Sn13Te10S3 (#146), temperature: 300; Boltzmann equation in PET-MAD, on a structure that the potential relaxed and DFT didn't; orientationally averaged κph at room temperature from the BTE with MLIP force constants 0.90 W/(m·K); lattice contribution to the thermal conductivity at room temperature, maximum over all directions (Boltzmann transport, machine-learnt potential) 0.99 W/(m·K); phonon thermal conductivity κph in the direction where it is lowest, from the Boltzmann equation with an ML potential at room temperature 0.71 W/(m·K); κph anisotropy ratio (max/min, 300 K, MLFF + BTE) 1.39; average isotopically pure lattice thermal conductivity at room temperature (BTE, machine-learning potential) 0.90 W/(m·K); mean ratio of phonon linewidth to phonon frequency at room temperature from the Boltzmann equation with MLIP force constants 4.83 %
Cd17Ge2Te17 (Pmm2), gap: HSE06, wavelength: 589, thickness: 500; r2SCAN+rVV10 with independent particles and HSE06's gap, where absorption reaches 1 per μm; photon energy at which the absorption coefficient reaches 1 μm⁻¹ 1.13 eV
LiTaCoIn (F-43m); r2SCAN+rVV10; density ρ 10.64 g cm⁻³; energy relative to competing phases 200 meV per atom; cohesive energy (E_coh) 4.48 eV per atom
CaTe (P63/mmc); DFT-r2SCAN; atomic volume 39.9 Å3/atom; vs measured: CaTe (Fm-3m): volume 31.93 Å³/atom (diffraction)
InAl2BiSb2 (P3m1); r2SCAN+rVV10; shear modulus 26 GPa; elastic modulus (E) 66 GPa
Tl2Pb3O4 (C2/c), temperature: 300; Boltzmann equation in r2SCAN; avg. lattice thermal conductivity (LTC) at room temperature with the r2SCAN meta-GGA 0.88 W/(m·K); minimum over directions of the lattice thermal conductivity κl at room temperature from r2SCAN Boltzmann transport 0.50 W/(m·K); anisotropy factor κ_lat(max)/κ_lat(min) at room temperature from the BTE with the r2SCAN meta-GGA 2.52; ⟨Γ/ω⟩ (phonon BTE, r2SCAN, 300 K) 6.13 %; off-diagonal fraction κOD/κL at room temperature (BTE, r2SCAN) 27.41 %
Be2PH (#122); HISS; band gap calculated with HISS 0.00 eV
Mg8Ti4C2O9N (P-3m1); DFT-r2SCAN; E_f -2.57 eV per atom